{"compound": "the gas-phase reaction CO → C + O", "method": "ωB97M-V//PBE0-D3(BJ) in PySCF", "remark": "not checked against measurements", "ΔH_r(T = 298 K) [kJ/mol]": 1078.3}
{"compound": "clean Cu(111)", "system": "reaction Hf(NEtMe)4 → Hf(NEtMe)3* + NEtMe* (Hf(NEtMe)4 = tetrakis(ethylmethylamido)hafnium) at a full inhibitor layer of butanethiol (bound by BuSH → C4H9S* + ½ H2; 6.1 per nm²), 1.48 nm² cell", "method": "optB88-vdW//r2SCAN+rVV10", "remark": "not checked against measurements; a product has no bond to the surface, and might desorb; a surface atom is drawn up, over an unknown barrier; includes a rearrangement of the surface", "reaction energy with the products still adsorbed, referenced to the separated reactants [eV]": 0.75}
{"compound": "a-Si3N4 with an areal density of 4.3 per nm² for NH2 and 4.3 per nm² for NH", "system": "reaction [C2H2N3]* + Ru(EtCp)2 → EtCp* + [C2H2N3]Ru(EtCp) (Ru(EtCp)2 = bis(ethylcyclopentadienyl)ruthenium) at a full inhibitor layer of 1,2,4-triazole (bound by triazole + NH2* → C2H2N3* + NH3; 3.4 per nm²), 1.16 nm² cell", "method": "HSE06-D3(BJ)//r2SCAN+rVV10", "remark": "not checked against measurements; from a constrained structure, not a true saddle; its edge-sharing tetrahedra may be unusually reactive; one patch of a glass that a learned potential made; the slab has a lower form", "E_TS − E(separated reactants) [eV]": 4.45, "activation barrier relative to the adsorbed state [eV]": 5.40}
{"compound": "orthorhombic platinum silicide", "experiment": "a = 5.595, b = 3.603, c = 5.932 Å (diffraction, on the paper's own axes)", "method": "r2SCAN", "remark": "the lattice has imaginary phonons at 295 K in one or more functionals", "unit-cell edge length a [Å]": 5.6155, "b [Å]": 3.6107, "lattice constant c [Å]": 5.9511}
{"compound": "3-atom Ni cluster on bare NiSi(010), in the setting Pnma, whose b is the shortest axis", "system": "lowest form found, including any reaction with the surface", "method": "r2SCAN+rVV10", "remark": "may include a change of the surface itself; it reacts with the surface, and a lower structure may well be missing; the thin slab distorts; the surface is metastable, as it has a lower form", "shortest Ni-Ni distance in the cluster [Å]": 2.57, "shortest bond length to surface Si [Å]": 2.22, "Bader charge transfer from the cluster to the support (positive when the cluster loses electrons) [e]": -0.90, "net spin magnetization of the cluster by Hirshfeld partitioning [μB]": 0.0, "E_adh, frozen free-cluster reference (positive = bound) [eV]": 13.58}
{"compound": "bare Ru(0001)", "system": "reaction CoCp(CO)2 → Co(C5H5)(CO)* + CO* (dissociative adsorption), 1.01 nm² cell", "method": "r2SCAN+rVV10", "remark": "not checked against measurements", "E(product) − E(separated reactants) [eV]": -4.11, "ΔE_rxn from the separated reactants to the product, at the most favourable site found [eV]": -4.25}
{"compound": "O-vacancy defect near the interface of an amorphous HfO2 film on amorphous InGaZnO4", "system": "1.8 Å into the amorphous HfO2 from interface 2, at a site bonded to 3 Hf, Fermi level at the VBM of amorphous InGaZnO4, against O2 molecules", "method": "HISS", "remark": "one site in one model; the carrier is trapped on other atoms nearby; not converged with the cell's size; not checked against measurements", "formation energy of the 0 charge state [eV]": 5.13}
{"compound": "the gas-phase ion-pair formation e⁻ + TaCl2 → TaCl⁺ + Cl⁻ + e⁻", "method": "ωB97M-V//ωB97X-D3(BJ)", "remark": "not checked against measurements; a ground state's spin is unsure", "thermodynamic threshold energy at 0 K [eV]": 8.94}
{"compound": "OH-terminated α-cristobalite SiO2(101) with 4.9 single Si-OH groups per nm²", "system": "band of the C-H stretch of CH bonded to two C and Hf (5 modes per cell) at the reacting site after the step O-H* + HfCp(NMe2)3 → O-Hf(C5H5)(NMe2)2* + HNMe2, 1.6 nm² cell", "method": "PBEsol", "remark": "the product may have lower forms", "average length of the stretching bonds [Å]": 1.092}
{"compound": "interstitial F in amorphous In-Ga-Zn-O with an In:Ga:Zn atomic ratio of 1:1:2", "system": "at a site where it rests at charge -1 as a fluoride ion, with F bonded to Ga at 1.95 Å, In at 2.38 Å, In at 2.39 Å, Fermi level at the conduction band minimum, against ½F2", "method": "r2SCAN", "remark": "a learned potential made the glass; not checked against measurements; one site in one model", "energy required to form the defect in charge state -1 [eV]": -3.15}
{"compound": "a-Al2O3/a-InGaZn4O7 stack", "system": "added F atom (bonded to 2 Al at 1.75 to 1.96 Å with an angle of 100°; 1.8 Å into the amorphous Al2O3 from the interface) at an O vacancy with added 2 F (charge 0; 0.9 Å into the amorphous Al2O3 from the interface) in a stack", "method": "PBEsol ΔSCF on HSE06 geometries", "remark": "atoms' shifts narrowly missed their lab check; one small model of the interface", "F 1s core-electron binding energy (CEBE) relative to E_v of amorphous InGaZn4O7, after one-point calibration to experiment [eV]": 684.34}
{"compound": "BPSG oxide with atomic ratios B/Si = 3/14 and P/Si = 2/14 (simulation cell Si28B6P4O75)", "system": "one NH3 molecule, at one cell's lowest site, centred 2.04 Å from the nearest atom of the undisturbed glass, closest contact N to B 1.61 Å, at rest", "method": "r2SCAN+rVV10", "remark": "the glass is a bond-switching model", "7th highest harmonic frequency of the guest (host atoms fixed) [cm^-1]": 990, "8th highest harmonic frequency of the guest (host atoms fixed) [cm^-1]": 940, "9th highest harmonic frequency of the guest (host atoms fixed) [cm^-1]": 540, "10th highest harmonic frequency of the guest (host atoms fixed) [cm^-1]": 410, "11th highest harmonic frequency of the guest (host atoms fixed) [cm^-1]": 310, "12th highest harmonic frequency of the guest (host atoms fixed) [cm^-1]": 280}